PBEsol gives W2Rh3Co3 [Amm2] (+3% uniaxial strain along [001]) a net magnetization of 0.18 μ_B/atom.

r2SCAN gives rhombohedral Li<sub>3</sub>FeF<sub>6</sub> [R-3, rhombohedral] a net magnetization of 0.50 μ_B/atom.

LDA predicts that rhombohedral Fe<sub>2</sub>RuNi<sub>2</sub> [R-3m, rhombohedral] has a net magnetization of 1.03 μ_B/atom.

PBE predicts that Heusler Co<sub>2</sub>FeIn [Fm-3m, cubic] has a net magnetization of 1.28 μ_B/atom.

PBEsol gives hexagonal BaVSe<sub>3</sub> [P6<sub>3</sub>/mmc, hexagonal] (spins ferromagnetic) a net magnetization of 0.16 μ_B/atom.

PBEsol predicts that VNbO4 [Cmmm] (on the lattice of CrNbO4) has a net magnetization of 0.31 μ_B/atom.

LDA predicts that tetragonal CrNbO<sub>4</sub> [I-4m2, tetragonal] (+3% biaxial strain in the (001) plane) has a net magnetization of 0.49 μ_B/atom.

PBEsol gives rhombohedral TaMnB<sub>4</sub> [R3m, rhombohedral] (-2% biaxial strain in the (0001) plane) a net magnetization of 0.20 μ_B/atom.

PBEsol gives tetrataenite (NiFe) a net magnetization of 1.62 μ_B/atom. When Fe0.5Ni0.5 (alloy, Fm-3m) is measured, the saturation moment per atom is 1.69 μB (experimental value quoted from Swartzendruber et al.).

r2SCAN gives monoclinic VSnS<sub>4</sub> [P2/m, monoclinic] (+1.6% uniaxial strain along [001], other dimensions held) a net magnetization of 0.16 μ_B/atom.

PBE+U predicts that Sn2VO4 [P42/mbc] has a net magnetization of 0.14 μ_B/atom.

PBE predicts that monoclinic TiNb<sub>2</sub>TaO<sub>8</sub> [Pm, monoclinic] (+3.6% biaxial strain in the (010) plane, other dimensions held) (remark: doubtful) has a net magnetization of 0.00 μ_B/atom.

PBE+U predicts that monoclinic CsCuCoF<sub>5</sub> [C2/c, monoclinic] has a net magnetization of 0.00 μ_B/atom.

PBE predicts that rhombohedral FeF3 [R-3c] (-1.5% biaxial strain in the (0001) plane) has a net magnetization of 0.00 μ_B/atom.

PBEsol gives orthorhombic Fe<sub>2</sub>PtNi [Pmmm, orthorhombic] a net magnetization of 1.60 μ_B/atom.

PBEsol predicts that CrPt2CoO4 [C2/m] (+1.5% biaxial strain in the (001) plane, other dimensions held) (remark: doubtful) has a net magnetization of 0.37 μ_B/atom.

PBE predicts that VNb2N3 [P-3m1] (on the lattice of TiNb2N3) has a net magnetization of 0.09 μ_B/atom.

rev-vdW-DF2 predicts that Zr2TiMoS8 [P2/m] (on the lattice of Zr2TiMoSe8) has a net magnetization of 0.09 μ_B/atom.

r2SCAN predicts that triclinic SrCr<sub>2</sub>As<sub>2</sub>O<sub>8</sub> [P1, triclinic] has a net magnetization of 0.61 μ_B/atom.

PBE gives CuCo2P2I2 [F-43m] (on the lattice of CuRh2P2I2) a net magnetization of 0.14 μ_B/atom.

WC predicts that tetragonal Mn<sub>2</sub>FeNi [P4/mmm, tetragonal] has a net magnetization of 1.87 μ_B/atom.

LDA predicts that Bh CoPt [P-6m2, hexagonal] has a net magnetization of 1.09 μ_B/atom. In the lab, CoPt (CuAu type, P4/mmm) shows a saturation moment per atom of 1 μB (0 K, ordered state).

revTPSS gives tetragonal HfVO<sub>4</sub> [I-4m2, tetragonal] (started as I-4m2) a net magnetization of 0.17 μ_B/atom.

PW91 predicts that rhombohedral BaNi<sub>2</sub>N<sub>2</sub>O<sub>8</sub> [R-3, rhombohedral] has a net magnetization of 0.00 μ_B/atom.

LDA predicts that a sheet of CrGeTe3 has a net magnetization of 0.60 μ_B/atom.

LDA predicts that MgAgAs-type ErNiSb (-2.25% biaxial strain in the (001) plane) has a net magnetization of 0.93 μ_B/atom.

PBEsol predicts that cubic RbKRhF<sub>6</sub> [F-43m, cubic] (-1.5% uniaxial strain along [001]) has a net magnetization of 0.11 μ_B/atom.

PBEsol gives orthorhombic MnFeNi<sub>2</sub> [Pmmm, orthorhombic] a net magnetization of 1.86 μ_B/atom.

r2SCAN gives Heusler Ru<sub>2</sub>FeSi a net magnetization of 1.02 μ_B/atom.

PBE gives orthorhombic FeCo<sub>3</sub> [Pmm2, orthorhombic] (-1% biaxial strain in the (010) plane) a net magnetization of 1.85 μ_B/atom.

PBE predicts that KFe4Sb12 [Im-3] has a net magnetization of 0.17 μ_B/atom.

PBEsol predicts that AlCoNi [I4mm] has a net magnetization of 0.24 μ_B/atom.